LiAlSi [F-43m] / SevenNet-l3i5 (machine-learned potential) / volume: 17.4 Å³/atom; vs lab value: volume 17.38 Å³/atom (diffraction)
rock-salt strontium monosulfide [#225], ε_[111] = +3.6%, uniaxial / LDA / volume: 26.2 Å³/atom; vs lab value: unstrained SrS (Fm-3m): volume 27.27 Å³/atom (diffraction)
MoPt2 [#71] / LDA / volume: 14.5 Å³/atom; vs lab value: volume 14.77 Å³/atom (diffraction)
cubic aluminum monophosphide, ε_[001] = -2%, uniaxial / GGA-PBEsol / volume: 20.3 Å³/atom
α-Sn [Fd-3m], -1.5% biaxial strain in the (001) plane / MACE-MPA-0 (machine-learned potential) / volume: 35.4 Å³/atom; vs lab value: unstrained Sn (Fd-3m): volume 34.19 Å³/atom (diffraction)
rock-salt TaC [Fm-3m], at 15 GPa / GGA-PBE / volume: 10.8 Å³/atom; vs lab value: TaC (Fm-3m) at ambient pressure: volume 11.04 Å³/atom (diffraction)
AlB2N2P [P3m1] / LDA / volume: 9.3 Å³/atom
tetragonal lead(II) titanate, under biaxial strain of -0.8% in the (001) plane / PET-MAD-S 1.6 (machine-learned potential) / volume: 13.2 Å³/atom; vs lab value: unstrained PbTiO3 (P4mm): volume 12.66 Å³/atom (90 K, diffraction)
YLuPt2Sb2 [#115] / PET-OMAD-S (machine-learned potential) / volume: 22.9 Å³/atom
Ta2AlB6 [#166] / GGA-PBE / volume: 9.0 Å³/atom
metallic silver / GGA-PBE / volume: 18.0 Å³/atom; vs lab value: volume 16.87 Å³/atom (diffraction)
D022 TiAl3 [I4/mmm], at 3 GPa / GGA-PBE / volume: 15.5 Å³/atom